DFT results

Within HISS, a neutral niobium vacancy defect (site 2 of 4) in Nb₂CN [P3m1] (supercell size: 32 atoms) is found to have an electronic density of states near the Fermi level (within about 0.4 eV) of 0.259 states/eV per atom.

The (100) surface plane of Mn₃B₄ [Immm] (t_film = 7.3 Å) was studied in HSE03, where its calculated electronic band gap equals 0.00 eV. In the lab, bulk Mn3B4 (Immm) shows a band gap of 0 eV (metallic, no gap).

Cd substituting for Na (site 2 of 2) in α-NaVO3 [C2/c] (1 in 8) was studied in r2SCAN, where its cell length a equals 10.55 Å, its b-axis length equals 9.540 Å, its c-axis lattice parameter equals 5.881 Å, its mean dopant–neighbour distance over the 6 closest atoms equals 2.478 Å and its change in cell volume per atom equals 0.635 %.

Bi substituting for Ca in Sr3CaF8 [I4/mmm] (1 in 4) was studied in B3PW91 (remark: doubtful: the run may have ended in a false, metastable or unconverged electronic or spin state), where its calculated maximum gap around the Fermi energy equals 6.247 eV and its calculated HOMO-LUMO energy gap ΔE_HL equals 0.000 eV.

Within HSE06, PdZnF₆ [R3̄] is found to have a calculated smallest direct gap of 3.930 eV.

Arsenic on the phosphorus site (site 2 of 3) in InAl₄N₂P₃ [R3m] (16.7% As-doped) was studied in HISS (remark: doubtful: the result may have an error that comes from the set-up or the analysis), where its calculated maximum gap around the Fermi energy equals 0.358 eV and its calculated HOMO-LUMO energy gap ΔE_HL equals 0.358 eV.

In3GaBi4 [P-43m] was studied in r2SCAN, where its cell length a equals 6.457 Å.

The (112̄0) surface plane of Rh₂Co₄Pt [R3m] (t_film = 5.2 Å) was studied in PET-OMat-S (machine-learned potential), where its surface formation energy equals 2.30 J/m^2.

Within BEEF-vdW, a neutral Pt-on-Rh antisite in RhPt2B [Pmmn] (32-atom cell, from the pure elements) (remark: doubtful: it includes the strain energy of another functional's geometry) is found to have an E_f of 0.14 eV.

Within PBEsol, the (110) surface plane of ordered Hf₀.₂₅Zr₀.₅Ti₀.₂₅N [P4mm] (t_film = 4.5 Å) is found to have an E_vac − E_F of 2.69 eV.

Within mBEEF, a neutral tellurium-on-selenium antisite (site 3 of 3) in ordered HfSSe₀.₆Te₀.₄ [Cm] (30-atom cell, μ_i = μ_i(pure element)) (remark: doubtful: it includes the strain energy of another functional's geometry) is found to have an E_f of 0.93 eV.

Within rVV10, a sheet of TiPtSe4 [C2/m] (1 layer) is found to have an ionization potential (IP) of 5.46 eV.

Within PBEsol, the (100) surface plane of Pt₂Pd₃Zn₂ [C2/m] (t_film = 8.7 Å) is found to have an electronic density of states near the Fermi level (within about 0.2 eV) of 0.872 states/eV per atom.

Within HISS, a neutral Hf-on-Nb antisite in HfNb2IrO8 [Cmmm] (24-atom cell) is found to have an electronic density of states near the Fermi level (within about 0.4 eV) of 0.068 states/eV per atom.

Within PBE0, arsenic on the selenium site (site 2 of 3) in Na₂GeSe₃ [P2₁/c] (1 out of 24) is found to have a calculated maximum gap around the Fermi energy of 2.065 eV, a calculated HOMO-LUMO energy gap ΔE_HL of 2.065 eV, a M_tot per cell of 1 μ_B and a maximum site-projected spin moment of 0.397 μ_B. Measurements on undoped Na2GeSe3 (P21/c) find a band gap of 2.6 eV (absorption edge in optical transmission).

Indium on the tin site in Sc₃Ir₂NiSn₃ [P6̄2m] (16.7% In-doped) was studied in vdW-DF-cx, where its electronic density of states near the Fermi level (within about 0.4 eV) equals 0.424 states/eV per atom.